Calculated properties

Q: What does WC give for tetragonal Al2Pt (P4/mmm)?
A: The computed band gap is 0.00 eV.
In the lab, Al2Pt (Fm-3m) shows a band gap of 0 eV (a metal, no gap).

Q: What does BLYP give for orthorhombic AsGaInSb (Pmm2) ((001) plane strained biaxially by +1.5%)?
A: The computed band gap is 0.00 eV.

Task: estimate the HSE06@PBE result for monoclinic GeN2OSi (Cm) ((001) plane strained biaxially by +1%).
Answer: computed band gap 5.02 eV

Task: estimate the LDA result for hexagonal CrN3Sr3 (P6_3/m) (+2% [0001] uniaxial strain).
Answer: computed band gap 0.00 eV

Task: estimate the vdW-DF-cx result for rhombohedral CCaNP (R3m).
Answer: computed band gap 1.41 eV

Q: What does HSE06@PBE give for wadsleyite (Mg2O4Si) (Imma)?
A: The computed band gap is 6.61 eV.
Experiment gives Mg2O4Si (forsterite, Pnma) a band gap of 7.8 eV.

Task: estimate the HSE06@PBE result for monoclinic AlGa3N4 (Cm) ((010) plane strained biaxially by -2%).
Answer: computed band gap 3.66 eV
In experiments on AlGa3N4 (alloy, P63mc), the band gap is 3.95 eV (film, 106 nm, 300 K, spectroscopic ellipsometry).

Task: estimate the MS2 result for hexagonal Co3GeSi2Ti3 (P-6) ((0001) plane strained biaxially by +2%).
Answer: computed band gap 0.00 eV

Q: What does LAK give for hexagonal Al3Cu3Ni2 (P-6m2)?
A: The computed band gap is 0.00 eV.

Q: What does HSE06 give for a 2D form of Mo2SeTe3 (uniaxial strain of +1% in the sheet plane, transverse to the shortest primitive vector)?
A: The computed band gap is 1.73 eV.

Q: What does HSE06@PBE give for cubic O3PbZr (Pm-3m) (under 5 GPa pressure)?
A: The computed band gap is 3.48 eV.

Q: What does GFN1-xTB (tight binding) give for γ-BrCu ((001) plane strained biaxially by +3%)?
A: The computed band gap is 2.14 eV.
In experiments on unstrained BrCu (zinc blende, F-43m), the band gap is 3.07 eV (0 K, direct).

Task: estimate the LDA result for orthorhombic Ge2SSe (Pmn2_1) ((010) plane strained biaxially by +1.2%).
Answer: computed band gap 0.72 eV
Experiment gives unstrained Ge2SSe (alloy, Pnma) a band gap of 1.28 eV (optical absorption).

Task: estimate the PBEsol result for B1 NY (remark: doubtful: the gap is so narrow that the bands may be crossed or inverted).
Answer: computed band gap 0.08 eV
Measurements on it find a band gap of 1.5 eV.

Task: estimate the r2SCAN result for rhombohedral AlCd3InO6 (R3m) (under 10 GPa pressure).
Answer: computed band gap 0.53 eV

Q: What does HSE06@PBE give for orthorhombic GeO4Si (Cmmm) (+2% [001] uniaxial strain)?
A: The computed band gap is 4.68 eV.

Task: estimate the HSE06@PBE result for beta-tridymite SiO2 (P63/mmc) (at 6 GPa).
Answer: computed band gap 7.28 eV
Measurements on SiO2 (phase not stated) at ambient pressure find a band gap of 9.0 eV (indirect).

Task: estimate the RPBE result for orthorhombic O8Ti3Zr (Cmmm).
Answer: computed band gap 1.87 eV

Q: What does vdW-DF give for trigonal CoNiOsSi6 (P3m1)?
A: The computed band gap is 0.00 eV.

Q: What does PBE0 give for GeSc4Te7 (P-3m1)?
A: The computed band gap is 1.82 eV.

Task: estimate the HSE06@PBE result for monoclinic Ge2MgN4Pb (Cm) (under 10 GPa pressure).
Answer: computed band gap 1.81 eV

Task: estimate the HSE06@PBE result for trigonal BN2Sb (P-3m1) (+1.5% [0001] uniaxial strain).
Answer: computed band gap 2.37 eV

Q: What does r2SCAN+D3(BJ)-ATM give for Bi4O3Se3 (C2)?
A: The computed band gap is 1.01 eV.

Task: estimate the HSE06@PBE result for orthorhombic Al3B5N8 (Pmm2).
Answer: computed band gap 4.10 eV